Simulation summary

We ran DFT-PBEsol on ordered NiGe0.5Si0.5(001) surface (P2_1/m, #11) (17.0 Å thick film) and found that its workfunction is 4.54 eV.
We ran HSE03 on a (0001)-oriented film of scandium oxide Sc2O3 (approx. thickness 7 Å, Se instead of the outermost O) (remark: doubtful: this k-mesh is coarse for a metal) and found that its workfunction is 4.77 eV.
We ran DFT-PBEsol on the (010) surface of Ta2CSe (Imm2) (8.1 Å film) and found that its workfunction is 4.58 eV.
We ran DFT-PBEsol on the (110) facet of CoAl6 intermetallic (Immm, #71) (11.3 Å thick film) and found that its workfunction is 4.30 eV.
When the (10-10) facet of chromium platinum telluride CrPtTe4 (P-3m1, #164) (13.7 Å thick film) is calculated with DFT-PBE, the workfunction is 4.97 eV.
When costibite CoSbS(100) surface (9.1 Å thick film) is calculated with DFT-PBEsol, the workfunction is 4.83 eV.
We ran DFT-PBEsol on Ru(0001) surface (8.6 Å thick film) and found that its workfunction is 5.29 eV. As measured, it has a work function of 5.4 eV ((0001) face).
When the (11-20) surface of δ-WN (P-6m2) (8.5 Å film) is calculated with DFT (r2SCAN), the workfunction is 4.49 eV. Experimentally, WN (phase not stated) has a work function of 5 eV.
When the (101) surface of CuAl2-type Ta2Ni (I4/mcm) (7.5 Å film) is calculated with DFT (LDA), the workfunction is 4.57 eV.
When the (11-20) facet of hafnium molybdenum iron antimonide HfMoFe2Sb2 (R3m, #160) (6.3 Å thick film) is calculated with DFT-PBEsol (remark: doubtful), the workfunction is 4.23 eV.
We ran DFT (LDA) on the (100) facet of Ta2W intermetallic (Fmmm, #69) (4.8 Å thick film) and found that its workfunction is 3.39 eV.
When a freestanding sheet of ordered W0.5Mo0.5Te2 (Pmn2_1, #31) (2-layer) is calculated with DFT-PBE, the workfunction is 4.33 eV.
When the (001) facet of Mn2Co intermetallic (Fmmm, #69) (12.0 Å thick film) is calculated with DFT-PBEsol, the workfunction is 5.00 eV.
We ran DFT-PBEsol on a (110)-oriented film of zirconium silicide ZrSi2 (approx. thickness 7 Å, Hf instead of the outermost Zr) and found that its workfunction is 3.30 eV.
When the (0001) surface of rhombohedral Sb (R-3m) (18.4 Å film) is calculated with DFT-PBE, the workfunction is 4.23 eV. Experiment gives Sb (rhombohedral, R-3m) a work function of 4.6 eV.
When Si substituting for Ga (site 2 of 3) in a sheet of GaTe (16.7% Si) is calculated with DFT-PBEsol (remark: doubtful), the workfunction is 3.42 eV.